{"formula": "Sr2SiS4", "sg": "P21/m", "case": "O substituting for S (site 2 of 3), 1 in 16", "xc": "HSE06", "calculated widest gap near the Fermi level [eV]": 4.119, "calculated gap between filled and empty levels [eV]": 4.119, "measured": "undoped Sr2SiS4 (monoclinic P21/m): band gap 4.35 eV (powder, diffuse reflectance)"}
{"formula": "MnCoPt2Ni2", "sg": "P2/m", "xc": "r2SCAN", "volume [Å³/atom]": 12.9}
{"formula": "Al5GaP5As", "sg": "P1", "xc": "HSE06", "transverse speed of sound in a polycrystal [km/s]": 4.197, "elastic Debye temperature [K]": 504.1}
{"formula": "SrAg3Al2", "sg": "P6/mmm", "case": "Ag-site In, 1-in-18 replacement", "xc": "HSE06", "substitution energy [eV]": 0.00}